DFT results

When NiAsSe (space group Immm) is calculated with GGA-PBEsol, the atomic volume is 17.7 Å3/atom. As measured, NiAsSe (P213) has a volume of 16.66 Å³/atom (diffraction). We ran GGA-PBEsol on β-Ga2O3 (space group C2/m) (biaxially strained by -2% in the (100) plane) and found that its atomic volume is 10.4 Å3/atom. Measurements on unstrained Ga2O3 (C2/m) find a volume of 10.44 Å³/atom (273 K, diffraction). When TaNbC (space group P3m1) is calculated with GGA-PBEsol, the atomic volume is 13.7 Å3/atom. We ran DFT-LDA on Ag2In (space group Cm) (-1.2% biaxial strain in the (001) plane) and found that its atomic volume is 17.8 Å3/atom. When K3TaNb2O9 (space group P4mm) (uniaxial strain ∥ [110]: +3%) is calculated with GGA-PBEsol, the atomic volume is 12.9 Å3/atom. We ran r²SCAN on KBaI3 (space group Pnma) and found that its atomic volume is 49.8 Å3/atom. When spinel MnIn2O4 is calculated with GGA-PBEsol, the atomic volume is 13.0 Å3/atom. When TiTaNbN3 (space group Imm2) (+3.6% biaxial strain in the (010) plane) is calculated with GGA-PBEsol, the atomic volume is 10.7 Å3/atom. When Sb (space group Pm-3m) (at 3 GPa) is calculated with WC, the atomic volume is 27.7 Å3/atom. When Sb (Pm-3m) at ambient pressure is measured, the volume is 31.55 Å³/atom (diffraction). When TaVS5 (space group I4mm) (pressurized to 6 GPa) is calculated with PET-OMat-S (machine-learned potential), the atomic volume is 27.4 Å3/atom. We ran PET-OMat-S+D3(BJ) (machine-learned potential) on Sc3InGa2N6 (space group P3m1) (biaxially strained by -3.6% in the (0001) plane) and found that its atomic volume is 10.3 Å3/atom. When YAuS2O8 (space group Amm2) is calculated with MACE-MPA-0 (machine-learned potential), the atomic volume is 15.2 Å3/atom. We ran BLYP on FeCoZnSi (space group F-43m) (at 6 GPa) and found that its atomic volume is 12.2 Å3/atom. When ZrSSe (space group P2/m) is calculated with r2SCAN+D3(BJ), the atomic volume is 24.2 Å3/atom. We ran GGA-PBE on CdSiNSb (space group P3m1) (pressurized to 0.5 GPa) and found that its atomic volume is 21.6 Å3/atom. We ran BLYP on NbC (space group P63/mmc) and found that its atomic volume is 13.7 Å3/atom. When NbC (Fm-3m) is measured, the volume is 11.16 Å³/atom (diffraction). We ran rigid-ion Morse (force field) on MgZn3O4 (space group P3m1) (uniaxial strain ∥ [0001]: +1%) and found that its atomic volume is 11.8 Å3/atom. When LiInTe2 (space group R3m) is calculated with GGA-PBEsol, the atomic volume is 31.8 Å3/atom. When zinc blende SiGe (space group F-43m) is calculated with MS2, the atomic volume is 21.4 Å3/atom. We ran rVV10 on InB3N4 (space group Imm2) (pressurized to 3 GPa) and found that its atomic volume is 10.8 Å3/atom. We ran PET-MAD-S 1.6 (machine-learned potential) on ScGa2BN4 (space group Pm) and found that its atomic volume is 10.5 Å3/atom. When BiVO4 (space group Cmmm) is calculated with SevenNet-l3i5 (machine-learned potential), the atomic volume is 12.9 Å3/atom. When BiVO4 (Pbcn) is measured, the volume is 13.44 Å³/atom (diffraction). We ran MACE-MPA-0 (machine-learned potential) on CaAl2Si2O8 (space group P-3c1) and found that its atomic volume is 13.3 Å3/atom. In experiments on CaAl2Si2O8 (P-1), the volume is 12.86 Å³/atom (diffraction). We ran GGA-PBEsol on BaTiO3 (space group Amm2) and found that its atomic volume is 12.8 Å3/atom. Experimentally, it has a volume of 12.87 Å³/atom (diffraction).